DFT results

According to DFT (LDA), monoclinic IMn2P (Cm) has a net spin moment of 0.00 μ_B/atom.
At the DFT-PBE level, full-Heusler CrFe2Si shows a net spin moment of 0.50 μ_B/atom. Measurements on it find a saturation moment per atom of 0.525 μB (polycrystal, 5 K, SQUID magnetometry).
At the DFT-PBEsol level, cubic potassium molybdenum indium fluoride KMoIn2F6 (Fm-3m) shows a net spin moment of 0.30 μ_B/atom.
According to WC, rhombohedral bismuth ferrite (R3c) (+2.4% biaxial strain parallel to (0001)) has a net spin moment of 0.00 μ_B/atom. Measurements on BiFeO3 (perovskite) find a saturation moment per atom of 0.01 μB (in a saturating field, 5 K, weak ferromagnetism of canted antiferromagnet, epitaxial film, SQUID magnetometry).
At the DFT-PBE level, trigonal Nb3Se4Te4V (P3m1) (+3% biaxial strain parallel to (10-10)) shows a net spin moment of 0.07 μ_B/atom.
According to DFT-PBE, tetragonal strontium vanadium carbide SrV2C2 (P4mm) (ferromagnetic (100) planes stacked antiferromagnetically) has a net spin moment of 0.00 μ_B/atom.
According to DFT-PBEsol, tetragonal lead ruthenium oxide PbRuO3 (I4/mcm) has a net spin moment of 0.26 μ_B/atom.
According to DFT (r2SCAN), Li2VO3 (Cc) (spins alternating (100) planes) has a net spin moment of 0.00 μ_B/atom.